DFT results

Ba3OTe2 (space group P-3m1) | r2SCAN | V/N 34.9 Å3/atom
Hf6N2O (space group P-31m) | TM | V/N 15.1 Å3/atom
Sn2PtS3Se3 (space group Cm), at a pressure of 2 GPa | vdW-DF2 | V/N 24.4 Å3/atom
Ga3B4P7 (space group I-4m2), at a pressure of 1.5 GPa | LDA | V/N 14.4 Å3/atom
Rb3LuBr6 (space group R-3) | LDA | V/N 36.3 Å3/atom
La2RuLi3 (space group R-3m) | LDA | V/N 19.7 Å3/atom
Al (space group Cmcm) | LDA | V/N 17.0 Å3/atom; vs measured: Al (Fm-3m): volume = 16.41 Å³/atom (diffraction)
In2Ga3P3Te3 (space group Pmm2) | r2SCAN | V/N 26.9 Å3/atom
hexagonal CdTe | AM05 | V/N 34.5 Å3/atom; vs measured: CdTe (F-43m): volume = 34.01 Å³/atom (diffraction)
Mg3AuZn2 (space group P4/mmm) | r2SCAN+D3(BJ)+SOC | V/N 16.9 Å3/atom
Pd3Zn (space group R-3m) | r2SCAN-L | V/N 14.9 Å3/atom
Al2O3 (space group P6_3/mmc) | SCAN+rVV10 | V/N 9.0 Å3/atom; vs measured: Al2O3 (R-3c): volume = 8.47 Å³/atom (300 K, diffraction)
VRe (space group Pm-3m) | LAK | V/N 14.2 Å3/atom
ScTi3Ag4 (space group I4mm) | MACE-MPA-0 (machine-learned potential) | V/N 17.9 Å3/atom
MgScIrNi (space group F-43m) | HISS | V/N 15.1 Å3/atom
KSbSe2 (space group R-3m) | PBEsol | V/N 28.5 Å3/atom; vs measured: KSbSe2 (P-1): volume = 30.48 Å³/atom (diffraction)